Computed values

r2SCAN predicts that La<sub>8</sub>Au<sub>2</sub>In (C2/m, No. 12) has a volume of 33.2 Å³/atom.

r2SCAN gives CaPdCuGa (R3m, No. 160) a volume of 19.8 Å³/atom.

r2SCAN predicts that ScHf3Ti2 (P-62m) has a volume of 21.1 Å³/atom.

r2SCAN gives Sc<sub>5</sub>Al<sub>2</sub>Sn (I4/mcm, No. 140) a volume of 22.0 Å³/atom.

r2SCAN+rVV10 gives La3RhNTe (P21/m) a volume of 29.9 Å³/atom.

r2SCAN+rVV10 predicts that ErBi (Fm-3m, No. 225) has a volume of 30.1 Å³/atom. In the lab, it shows a volume of 29.59 Å³/atom (diffraction).

r2SCAN predicts that Hf10NbAlSb4 (I422) has a volume of 21.2 Å³/atom.

r2SCAN gives KAcHfO<sub>4</sub> (I4mm, No. 107) a volume of 15.6 Å³/atom.